Calculations on SrPtGa6 (P4/mmm, No. 123) with LDA yield an electronic density of states near the Fermi level (within about 0.2 eV) of 0.295 states/eV per atom.
With GGA-PBEsol, we obtain for Mg4Sc5Ni (P4/mmm, No. 123) an electronic density of states near the Fermi level (within about 0.2 eV) of 1.022 states/eV per atom.
Calculations on TaW2S2Se4 (P3m1, No. 156) with r²SCAN+D3(BJ) yield an electronic density of states near the Fermi level (within about 0.2 eV) of 0.298 states/eV per atom.
With BEEF-vdW, we obtain for La3CuZn2CdSi2 (Amm2) an electronic density of states near the Fermi level (within about 0.2 eV) of 0.469 states/eV per atom.
With HSE06+D3(BJ), we obtain for 1T-PdSe2 (P-3m1, No. 164) (started as C2/m) an electronic density of states near the Fermi level (within about 0.2 eV) of 0.289 states/eV per atom, a ⟨vF⟩ of 6.302 10⁵ m/s and a ΔE relative to Pnnm of -54.43 meV/atom.
Calculations on NiAg2Al3 (P3m1, No. 156) (on the lattice of NiAg2In3) with SCAN yield an electronic density of states near the Fermi level (within about 0.2 eV) of 0.424 states/eV per atom.
Calculations on IrPb2 (Fm-3m) (on the lattice of IrSn2) with r²SCAN yield an electronic density of states near the Fermi level (within about 0.2 eV) of 0.348 states/eV per atom and a ⟨vF⟩ of 8.834 10⁵ m/s.
With WC, we obtain for Ir4MgZnAl2 (I4/mmm, No. 139) an electronic density of states near the Fermi level (within about 0.2 eV) of 0.306 states/eV per atom.
With r²SCAN, we obtain for Ti2InGe (P4/mmm, No. 123) an electronic density of states near the Fermi level (within about 0.2 eV) of 0.463 states/eV per atom and a ⟨vF⟩ of 4.077 10⁵ m/s.
With LDA+SOC, we obtain for RhCuAl4 (C2/m, No. 12) an electronic density of states near the Fermi level (within about 0.2 eV) of 0.306 states/eV per atom.
With GGA-PBEsol, we obtain for MgTiCdGa (Pmmm) (on the lattice of MgTiZnGa) an electronic density of states near the Fermi level (within about 0.2 eV) of 0.436 states/eV per atom, a ⟨vF⟩ of 4.396 10⁵ m/s, an isotropic shear modulus μ (Hill approximation) of 69.68 GPa, an E_Hill of 178.2 GPa, a Voigt-Reuss-Hill Poisson ratio ν_VRH of 0.278 and a longitudinal sound velocity vl (polycrystalline) of 5.821 km s⁻¹.
With HISS, we obtain for Hf2Nb3Te4 (Cm, No. 8) an electronic density of states near the Fermi level (within about 0.2 eV) of 0.297 states/eV per atom.
Calculations on Sc2BiS (R-3m) with GGA-PBEsol yield an electronic density of states near the Fermi level (within about 0.2 eV) of 0.614 states/eV per atom, a ⟨vF⟩ of 3.922 10⁵ m/s, an isotropic shear modulus μ (Hill approximation) of 39.09 GPa, an E_Hill of 101.5 GPa, an elastic stiffness c11 of 122.5 GPa and an elastic stiffness c12 of 48.46 GPa.
With HSE06+D3(BJ), we obtain for Hf2TiTe6 (C2/m, No. 12) (+2% biaxial strain in the (100) plane, other dimensions held) an electronic density of states near the Fermi level (within about 0.2 eV) of 0.115 states/eV per atom.
Calculations on TiNi3SiGe (P-6m2, No. 187) (at 4 GPa) with vdW-DF2 yield an electronic density of states near the Fermi level (within about 0.2 eV) of 0.762 states/eV per atom.
With r²SCAN, we obtain for La2Cu2CSi2 (C2/m) an electronic density of states near the Fermi level (within about 0.2 eV) of 0.494 states/eV per atom.
With r²SCAN, we obtain for Ir3B2 (Imma, No. 74) (-1.5% uniaxial strain along [001], other dimensions held) an electronic density of states near the Fermi level (within about 0.2 eV) of 0.333 states/eV per atom, a ΔE vs. the undeformed cell of 5.005 meV/atom and a σ (uniaxial, tension positive) of -9.035 GPa.
With HSE06, we obtain for B2 LaSb an electronic density of states near the Fermi level (within about 0.2 eV) of 0.413 states/eV per atom and a ⟨vF⟩ of 4.887 10⁵ m/s.
With GGA-PBEsol, we obtain for VCo3 (Pm-3m) (+2% biaxial strain in the (111) plane) an electronic density of states near the Fermi level (within about 0.2 eV) of 0.924 states/eV per atom, a ⟨vF⟩ of 2.611 10⁵ m/s, a ΔE vs. the undeformed cell of 15.41 meV/atom and an average in-plane stress (tensile positive) of 11.53 GPa.
With r²SCAN, we obtain for NbCo (P2/m) an electronic density of states near the Fermi level (within about 0.2 eV) of 1.093 states/eV per atom.
Calculations on Hf2TlC (P63/mmc) (+3% uniaxial strain along [0001], other dimensions held) with HSE12s yield an electronic density of states near the Fermi level (within about 0.2 eV) of 0.180 states/eV per atom.
Calculations on NiZrGeAs (P4/nmm) (at 2 GPa) with GGA-PBEsol yield an electronic density of states near the Fermi level (within about 0.2 eV) of 0.741 states/eV per atom, a spin polarisation of the electronic states near the Fermi level of -18.51 % and a largest on-site spin moment of 0.134 μB.
With GGA-PBEsol, we obtain for Mn2Fe3Pt5 (P4/mmm, No. 123) (remark: not the ground state) an electronic density of states near the Fermi level (within about 0.2 eV) of 0.770 states/eV per atom, a spin polarisation of the electronic states near the Fermi level of -20.90 %, an isotropic shear modulus μ (Hill approximation) of 94.59 GPa, an E_Hill of 246.5 GPa, an elastic stiffness c11 of 371.5 GPa and an elastic stiffness c12 of 74.50 GPa.
With SCAN, we obtain for BaWPO6 (P312, No. 149) an electronic density of states near the Fermi level (within about 0.2 eV) of 0.329 states/eV per atom.
With optPBE-vdW, we obtain for Mn2Pt3Ni5 (P4/mmm, No. 123) an electronic density of states near the Fermi level (within about 0.2 eV) of 1.335 states/eV per atom, a spin polarisation of the electronic states near the Fermi level of -7.67 % and a largest on-site spin moment of 3.261 μB.
With r²SCAN+rVV10, we obtain for PtNi3S6 (R3, No. 146) an electronic density of states near the Fermi level (within about 0.2 eV) of 0.557 states/eV per atom.
With LDA, we obtain for Ag2CuIn (P3m1, No. 156) (remark: doubtful) an electronic density of states near the Fermi level (within about 0.2 eV) of 0.287 states/eV per atom.
Calculations on Ga3As2Sb (Immm) with HSE06 yield an electronic density of states near the Fermi level (within about 0.2 eV) of 0.428 states/eV per atom.
With GGA-PBEsol, we obtain for CaAu4P2 (R-3m, No. 166) an electronic density of states near the Fermi level (within about 0.2 eV) of 0.199 states/eV per atom.
With r²SCAN, we obtain for Sc5C (R-3m, No. 166) an electronic density of states near the Fermi level (within about 0.2 eV) of 1.376 states/eV per atom.
Calculations on bcc Fe (-1.6% uniaxial strain along [111]) with WC yield an electronic density of states near the Fermi level (within about 0.2 eV) of 0.941 states/eV per atom, a ⟨vF⟩ of 4.292 10⁵ m/s, a spin polarisation of the electronic states near the Fermi level of 41.45 % and a largest on-site spin moment of 2.089 μB. In the lab, unstrained Fe (Im-3m) shows an ordered moment of 2.2 μB (for Fe, neutron scattering).
With HSE06, we obtain for Pb2SnHgS4 (P2/m) an electronic density of states near the Fermi level (within about 0.2 eV) of 0.043 states/eV per atom.